First-principles data

cubic rubidium hexaiodotellurate(IV) / PBEsol / calculated band gap: 1.2 eV; vs experimental value: Rb2TeI6 (P4/mnc): optical gap = 1.46 eV (300 K, diffuse reflectance)